DFT results

Compound & Space group & Theory & Result & observed \\
\hline
Pd₁₁Ge₂Te₂ & Fd3̄m & r2SCAN+rVV10 & B_0 165 GPa & - \\
NiPd₄Al & Cmmm & r2SCAN & net magnetization 0.00 μ_B/atom & - \\
ThNiAuGaAl & P4/nmm & r2SCAN & volume per atom 18.4 A^3/atom & - \\
V₄Mo₃Tc (0001) surface & R3̄m & r2SCAN & surface energy σ 3.22 J/m² & - \\
TiTe & P6₃/mmc & r2SCAN+rVV10 & largest local moment 1.27 μ_B; μ_0M 0.00 T; magnitude of the spin polarization at the Fermi level 0.00 %; min(E_non-FM) − E_FM -91 meV per magnetic atom & - \\
SnGe₂Se₆ & I4̄2d & the study of doping limits (r2SCAN, against HSE06's band edges) & E_F − E_V at the p-type doping limit 0.03 eV; depth of the n-type pinning level below the bottom of the conduction band 0.25 eV; max(n-type doping limit below CBM, p-type doping limit above VBM) 0.25 eV & - \\
Cu₃Sn (101̄0) surface & P6₃/mmc & r2SCAN+rVV10 & surface energy σ 1.19 J/m² & - \\
LaNbO₄ & I4₁/amd & evGW0 & calculated E_gap 6.82 eV & LaNbO4 (monoclinic fergusonite, C2/c): band gap 4.35 eV (powder, UV-vis diffuse reflectance) \\